barium triselenide (BaSe3) (space group P-42_1m), temperature: 300 | Boltzmann equation in the hybrid HSE06 | mean lattice thermal conductivity at 300 K by the Boltzmann equation in HSE06 0.87 W/(m K) | lattice thermal conductivity in its worst direction at 300 K by the Boltzmann equation in HSE06 0.80 W/(m K) | ratio of the best direction's lattice thermal conductivity to the worst's at 300 K by the Boltzmann equation in HSE06 1.13 | mean width of the phonons, as a share of their frequency, at 300 K by the Boltzmann equation in HSE06 3.67 % | share of the lattice thermal conductivity that is tunnelling between modes at 300 K by the Boltzmann equation in HSE06 10.72 %; vs observed: thermal conductivity = 1.07 W/(m K) (polycrystal, 295 K, total thermal conductivity of a semiconductor)
SrMg2Bi2 (space group P-3m1), temperature: 300 | Boltzmann equation in the hybrid HSE06 | mean lattice thermal conductivity at 300 K by the Boltzmann equation in HSE06 4.65 W/(m K) | lattice thermal conductivity in its worst direction at 300 K by the Boltzmann equation in HSE06 4.51 W/(m K) | ratio of the best direction's lattice thermal conductivity to the worst's at 300 K by the Boltzmann equation in HSE06 1.05 | mean width of the phonons, as a share of their frequency, at 300 K by the Boltzmann equation in HSE06 1.04 % | share of the lattice thermal conductivity that is tunnelling between modes at 300 K by the Boltzmann equation in HSE06 1.00 %
NiVO4 (space group C2/m), temperature: 300 | Boltzmann equation in the hybrid HSE06 (remark: without scattering by spins) | mean lattice thermal conductivity at 300 K by the Boltzmann equation in HSE06 13.38 W/(m K) | lattice thermal conductivity in its worst direction at 300 K by the Boltzmann equation in HSE06 7.24 W/(m K) | ratio of the best direction's lattice thermal conductivity to the worst's at 300 K by the Boltzmann equation in HSE06 2.35
SrCaLaBiO6 (space group Pc), temperature: 300 | Boltzmann equation in the hybrid HSE06 | mean lattice thermal conductivity at 300 K by the Boltzmann equation in HSE06 2.27 W/(m K) | lattice thermal conductivity in its worst direction at 300 K by the Boltzmann equation in HSE06 2.18 W/(m K) | ratio of the best direction's lattice thermal conductivity to the worst's at 300 K by the Boltzmann equation in HSE06 1.07 | mean width of the phonons, as a share of their frequency, at 300 K by the Boltzmann equation in HSE06 3.73 % | share of the lattice thermal conductivity that is tunnelling between modes at 300 K by the Boltzmann equation in HSE06 17.08 %
SrIn2As2 (space group P63/mmc), temperature: 300 | Boltzmann equation in the hybrid HSE06 (remark: k-mesh untested) | mean lattice thermal conductivity at 300 K by the Boltzmann equation in HSE06 4.69 W/(m K) | lattice thermal conductivity in its worst direction at 300 K by the Boltzmann equation in HSE06 3.83 W/(m K) | ratio of the best direction's lattice thermal conductivity to the worst's at 300 K by the Boltzmann equation in HSE06 1.34
spinel CdRh2O4, temperature: 300 | Boltzmann equation in the hybrid HSE06 | mean lattice thermal conductivity at 300 K by the Boltzmann equation in HSE06 31.64 W/(m K) | lattice thermal conductivity in its worst direction at 300 K by the Boltzmann equation in HSE06 31.64 W/(m K) | ratio of the best direction's lattice thermal conductivity to the worst's at 300 K by the Boltzmann equation in HSE06 1.00 | mean width of the phonons, as a share of their frequency, at 300 K by the Boltzmann equation in HSE06 0.40 % | share of the lattice thermal conductivity that is tunnelling between modes at 300 K by the Boltzmann equation in HSE06 2.00 %
Sr5Ag2O8 (space group I4/mmm), temperature: 300 | Boltzmann equation in the hybrid HSE06 | mean lattice thermal conductivity at 300 K by the Boltzmann equation in HSE06 4.02 W/(m K) | lattice thermal conductivity in its worst direction at 300 K by the Boltzmann equation in HSE06 3.76 W/(m K) | ratio of the best direction's lattice thermal conductivity to the worst's at 300 K by the Boltzmann equation in HSE06 1.20 | mean width of the phonons, as a share of their frequency, at 300 K by the Boltzmann equation in HSE06 3.22 % | share of the lattice thermal conductivity that is tunnelling between modes at 300 K by the Boltzmann equation in HSE06 12.19 %
α-zinc metaphosphate, temperature: 300 | Boltzmann equation in the hybrid HSE06 | mean lattice thermal conductivity at 300 K by the Boltzmann equation in HSE06 3.42 W/(m K) | lattice thermal conductivity in its worst direction at 300 K by the Boltzmann equation in HSE06 1.79 W/(m K) | ratio of the best direction's lattice thermal conductivity to the worst's at 300 K by the Boltzmann equation in HSE06 3.71 | mean width of the phonons, as a share of their frequency, at 300 K by the Boltzmann equation in HSE06 2.69 % | share of the lattice thermal conductivity that is tunnelling between modes at 300 K by the Boltzmann equation in HSE06 11.77 %
chalcopyrite zinc silicon arsenide, temperature: 300 | Boltzmann equation in the hybrid HSE06 | mean lattice thermal conductivity at 300 K by the Boltzmann equation in HSE06 21.06 W/(m K) | lattice thermal conductivity in its worst direction at 300 K by the Boltzmann equation in HSE06 20.70 W/(m K) | ratio of the best direction's lattice thermal conductivity to the worst's at 300 K by the Boltzmann equation in HSE06 1.03 | mean width of the phonons, as a share of their frequency, at 300 K by the Boltzmann equation in HSE06 0.48 % | share of the lattice thermal conductivity that is tunnelling between modes at 300 K by the Boltzmann equation in HSE06 0.76 %; vs observed: thermal conductivity = 0.14 W/(cm K) (300 K)
TiV2O4 (space group Imma), temperature: 300, grain: 50 | Boltzmann equation in the hybrid HSE06 (remark: without scattering by spins) | mean lattice thermal conductivity at 300 K by the Boltzmann equation in HSE06 13.00 W/(m K) | lattice thermal conductivity in its worst direction at 300 K by the Boltzmann equation in HSE06 8.40 W/(m K) | ratio of the best direction's lattice thermal conductivity to the worst's at 300 K by the Boltzmann equation in HSE06 2.46 | mean lattice thermal conductivity in HSE06 at 300 K in grains of 50 nm 7.2 W/(m K)
brizziite (sodium antimonate), temperature: 300 | Boltzmann equation in the hybrid HSE06 | mean lattice thermal conductivity at 300 K by the Boltzmann equation in HSE06 9.19 W/(m K) | lattice thermal conductivity in its worst direction at 300 K by the Boltzmann equation in HSE06 3.03 W/(m K) | ratio of the best direction's lattice thermal conductivity to the worst's at 300 K by the Boltzmann equation in HSE06 4.05 | mean width of the phonons, as a share of their frequency, at 300 K by the Boltzmann equation in HSE06 1.48 % | share of the lattice thermal conductivity that is tunnelling between modes at 300 K by the Boltzmann equation in HSE06 2.36 %
chalcopyrite magnesium germanium phosphide, temperature: 300 | Boltzmann equation in the hybrid HSE06 | mean lattice thermal conductivity at 300 K by the Boltzmann equation in HSE06 24.23 W/(m K) | lattice thermal conductivity in its worst direction at 300 K by the Boltzmann equation in HSE06 23.18 W/(m K) | ratio of the best direction's lattice thermal conductivity to the worst's at 300 K by the Boltzmann equation in HSE06 1.14 | mean width of the phonons, as a share of their frequency, at 300 K by the Boltzmann equation in HSE06 0.67 % | share of the lattice thermal conductivity that is tunnelling between modes at 300 K by the Boltzmann equation in HSE06 0.88 %